Calculated properties

r2SCAN+rVV10 gives TiSi31C32 (#215) a bulk modulus of 227 GPa.
RPBE gives the (210) surface of TaCoGe (Pnma) (slab: large) an adsorption energy of Cl by RPBE of -1.31 eV, an adsorption energy of OH by RPBE of -0.94 eV and an adsorption energy of Cl less that of OH by RPBE of -0.38 eV.
r2SCAN+rVV10 gives Rb3CoSe3 (201) (#64) (remark: perhaps lowered by a distortion) a surface energy of 0.33 J/m².
DFT (r2SCAN) gives Y3Al (Pm-3m) a largest atomic moment of 0.33 μB, a magnetisation of 0.15 T, a size of the spin polarisation at Fermi level of 35 % and a lead of parallel spins over the best other order of 5 meV per magnetic atom.
r2SCAN+U predicts that CsCuMoO4 (#82) has a density of 4.08 g/cm³ and an energy above competing phases of 37 meV/atom.
DFT (r2SCAN) gives Ir3Si (#140) a bulk modulus of 321 GPa.
DFT (r2SCAN) gives RhPO4 (#74) a volume of 12.2 Å³ per atom.
DFT (r2SCAN) gives NaRh5P3 (#63) a volume of 15.6 Å³ per atom.
DFT (r2SCAN) gives Ti4CoBe3 (10-10) (#166) a surface energy of 2.55 J/m².
DFT (r2SCAN) predicts that La6Th2Ru13Os3 (R-3m) has a volume of 19.0 Å³ per atom.
HSE06+D3 predicts that W2Mo7Se4S62 (C2) has a theoretical band gap of 2.37 eV.
DFT (r2SCAN) gives Fe2Ni2S (#87) a bulk modulus of 96 GPa.
hybrid DFT (HSE06) predicts that K3TaNb2O9 (#35) has a theoretical least direct gap of 3.49 eV, a theoretical band gap with spin-orbit coupling of 3.13 eV, a density of 5.41 g/cm³ and an energy above competing phases of 3 meV/atom.
DFT (r2SCAN) predicts that the (02-21) surface of GeSi3 (R-3m) has a surface energy of 1.54 J/m².
DFT (r2SCAN) gives MnTi2N3 (#164) a bulk modulus of 236 GPa.
hybrid DFT (HSE06) gives Sr2Bi2O7 (Imma) a net magnetic moment of 0.00 μB per atom.
r2SCAN+rVV10 gives ThSi (I41/amd) a formation energy of -0.69 eV per atom. In experiments on ThSi (Pnma), the formation enthalpy is -126 kJ/mol (298 K).
DFT (r2SCAN) predicts that BiAlS2 (101) (#13) has a surface energy of 0.43 J/m².
hybrid DFT (HSE06) gives AgMn14S14At (#5) a volume of 23.1 Å³ per atom.
hybrid DFT (HSE06) gives Li2ZnF4 (#227) a theoretical band gap of 7.57 eV.
DFT (r2SCAN) predicts that PdCu6Au5 (110) (#123) has a surface energy of 1.31 J/m².
DFT (r2SCAN) gives HfZrCu2Sn8Sb4 (I4/mmm) a volume of 24.7 Å³ per atom.
r2SCAN+rVV10 predicts that CaB6 (211) (#221) has a work function of 4.21 eV. As measured, CaB6 (Pm-3m) has a work function of 2.86 eV (Richardson constant 2.6 A/cm2K2).
DFT (r2SCAN) predicts that P3N3F6 (#62) has a bulk modulus of 7 GPa.
r2SCAN+rVV10 predicts that tellurobismuthite (Bi2Te3) has a shear modulus of 18 GPa and a Young's modulus of 45 GPa. In the lab, it shows a shear modulus of 18 GPa (polycrystal, 300 K, resonant ultrasound) and a Young's modulus of 32 GPa.
DFT (r2SCAN) gives Li2Cu8Mg2As4S13 (#23) a density of 3.83 g/cm³, an energy above competing phases of 43 meV/atom and a cohesive energy of 3.60 eV/atom.
DFT (r2SCAN) gives the (101) surface of YNiGe (Pnma) an adsorption energy of whole CH4 in r2SCAN of -0.23 eV.
DFT (r2SCAN) predicts that Ta3SiB4 (#187) has a density of 11.78 g/cm³, an energy above competing phases of 62 meV/atom, a cohesive energy of 7.33 eV/atom and a states at Fermi level of 0.21 per eV per atom.
DFT (r2SCAN) predicts that HgCdSi2As4 (Pc) has a theoretical band gap of 0.72 eV.
revTPSS gives H in an interstitial position in purple plague (AuAl2) a change of the cell's net moment with one H atom added of 0.00 μB.
r2SCAN+rVV10 gives FeGa2Ge (#102) a density of 7.25 g/cm³ and a cohesive energy of 3.75 eV/atom.
DFT (r2SCAN) gives GaAl3O6 (11-20) (#146) (remark: a learned potential puts a cut that couldn't be used 0.50 J/m² lower) a semilocal ionisation energy of 8.64 eV and a semilocal electron affinity of 2.87 eV.